Simulation summary

Q: What does GGA-PBEsol give for LiCrO2 (C2/m) (+0.75% biaxial strain in the (001) plane)?
A: The volume is 8.6 A^3/atom.
As measured, unstrained LiCrO2 (R-3m) has a volume of 8.76 Å³/atom (diffraction).